Calculated properties

Calculations on GaBPAs [Pmm2, orthorhombic] with M06-HF yield a computed electronic band gap of 5.04 eV.

Calculations on GeSbTe3 [R3m, rhombohedral] ((0001) in-plane biaxial strain of +4.5%) with r2SCAN+rVV10 yield a D(E) averaged from about 0.2 eV below to about 0.2 eV above E_F of 0.689 states/eV per atom and an average of the two in-plane principal stresses (tension taken as positive) of 1.750 GPa.

Calculations on CrInBF6 [P1, triclinic] (120° spin-spiral state) with LDA+U yield a net spin moment of 0.00 μB/atom.

With PBEsol, we obtain for Sr2HfS4 [Pbam] a ΔE_f of -1.94 eV/atom.

Calculations on Sn4S6SeTe [R3m] (+5.4% shear strain between [11-20] and [0001]) with PET-OMat-S (machine-learned potential) yield a strain-induced change in total energy of 4.942 meV per atom and a τ_shear of 1.135 GPa.

Calculations on Heusler GaMnCo2 with r2SCAN yield a polycrystalline P-wave velocity of 6.025 km/s, a S-wave velocity of the polycrystalline material of 3.385 km/s and a θ_D from elastic constants of 497.5 K. In the lab, it shows a Debye temperature of 360 K (L21 full Heusler, single crystal, calorimetric, specific heat).

Calculations on SrHOF [P63mc, hexagonal] with PBEsol (remark: doubtful: two programs disagree under PBEsol) yield an orientationally averaged effective hole mass (harmonic average) of 6.778 m_e.

Calculations on CS2 [Cmce, orthorhombic] (P = 0.5 GPa) with r2SCAN+D3(BJ) (remark: doubtful) yield an orientationally averaged effective hole mass (harmonic average) of 1.077 m_e.

With PBEsol, we obtain for PbCo5 [Cmmm, orthorhombic] (ferromagnetic) an average volume per atom of 12.2 Å3/atom.

Calculations on V2Pt3 [I4/mmm] with BEEF-vdW yield a ΔE_f of -0.51 eV/atom.

With SG4, we obtain for PdY3 [Cmcm, orthorhombic] (P = 6 GPa) a computed electronic band gap of 0.00 eV. Experimentally, PdY3 (Pnma) at ambient pressure has a band gap of 0 eV (metallic, no gap).

Calculations on Nb2PdS6 [C2/m, monoclinic] (-2% [010] uniaxial strain) with r2SCAN+D3(BJ) yield an a-axis lattice constant of 11.86 Å, a b of 3.210 Å, a lattice constant c of 9.976 Å, a crystal density of 4.697 g/cm³, an average nearest-neighbor distance ⟨d_NN⟩ of 2.397 Å and a min. Pd–1NN distance of 2.332 Å.